First-principles data

crystal & space group & method & computed bandgap energy [eV] & expt. \\
\hline
B20 PtAl & P213 & DFT (r2SCAN) & 0.0 & band gap 0 eV (cubic chiral B20 (FeSi type), metallic, no gap) \\
tetragonal Rb3Hg2Cl7 & I4/mmm & r2SCAN+rVV10 & 0.9 & - \\